Calculated properties

When RaCd2As2 (space group I4/mmm) is calculated with r²SCAN with spin-orbit coupling, the band gap with spin-orbit coupling in r2SCAN is 0.43 eV.
When K4HgSb2 (space group R-3m) is calculated with r²SCAN with spin-orbit coupling, the band gap with spin-orbit coupling in r2SCAN is 1.09 eV.
We ran r²SCAN with spin-orbit coupling on BaSr4CaO6 (space group Pmmm) and found that its band gap with spin-orbit coupling in r2SCAN is 2.99 eV.
When Ag₃TeCl (space group No. 146) is calculated with r²SCAN with spin-orbit coupling, the band gap with spin-orbit coupling in r2SCAN is 1.12 eV.
When CuNaTe (space group No. 129) is calculated with r²SCAN with spin-orbit coupling, the band gap with spin-orbit coupling in r2SCAN is 1.13 eV.
When Lu₂O₂IBr (space group No. 129) is calculated with r²SCAN with spin-orbit coupling, the band gap with spin-orbit coupling in r2SCAN is 3.54 eV.
When TlSbSe2 (space group Cm) is calculated with r²SCAN with spin-orbit coupling, the band gap with spin-orbit coupling in r2SCAN is 0.43 eV. In experiments on TlSbSe2 (monoclinic, P21), the band gap is 0.82 eV (single crystal).
When CuNbBr3Cl3 (space group R3) is calculated with r²SCAN with spin-orbit coupling, the band gap with spin-orbit coupling in r2SCAN is 0.69 eV.
When Lu₂H₂SeI₂ (space group No. 44) is calculated with r²SCAN with spin-orbit coupling, the band gap with spin-orbit coupling in r2SCAN is 1.08 eV.
We ran r²SCAN with spin-orbit coupling on Zr₃Po₃I₂Cl₁₂ (space group No. 3) and found that its band gap with spin-orbit coupling in r2SCAN is 0.82 eV.
When Bi₂OS₂ (space group No. 129) is calculated with r²SCAN with spin-orbit coupling, the band gap with spin-orbit coupling in r2SCAN is 0.50 eV. Experimentally, Bi2OS2 (P4/nmm) has an optical gap of 0.99 eV (from a Tauc plot that assumes a direct transition, at an unstated temperature, by diffuse reflectance, on a powder).
When Pd₂RbSe₃ (space group No. 166) is calculated with r²SCAN with spin-orbit coupling, the band gap with spin-orbit coupling in r2SCAN is 0.72 eV.
We ran r²SCAN with spin-orbit coupling on SnPbK₂O₃ (space group No. 146) and found that its band gap with spin-orbit coupling in r2SCAN is 1.45 eV.
When Al₂MgTe₂S₂ (space group No. 166) is calculated with r²SCAN with spin-orbit coupling, the band gap with spin-orbit coupling in r2SCAN is 2.49 eV.
When demicheleite-(I) (bismuth sulfide iodide) (space group No. 62) is calculated with r²SCAN with spin-orbit coupling, the band gap with spin-orbit coupling in r2SCAN is 1.33 eV. When BiSI (Pnma) is measured, the optical gap is 1.58 eV (light polarised E perpendicular to c).
When In5As3S3 (space group Pmm2) is calculated with r²SCAN with spin-orbit coupling, the band gap with spin-orbit coupling in r2SCAN is 0.64 eV.
When half-Heusler YPdBi (space group F-43m) is calculated with r²SCAN with spin-orbit coupling, the band gap with spin-orbit coupling in r2SCAN is 0.07 eV. When it is measured, the band gap is 0.1 eV (4.6 K, scanning tunnelling spectroscopy).
When TlInS₂ (thallium indium sulfide) (space group No. 194) is calculated with r²SCAN with spin-orbit coupling, the band gap with spin-orbit coupling in r2SCAN is 0.62 eV. Experiment gives TlInS2 (monoclinic layered, C2/c) a band gap of 2.23 eV (300 K, optical measurements).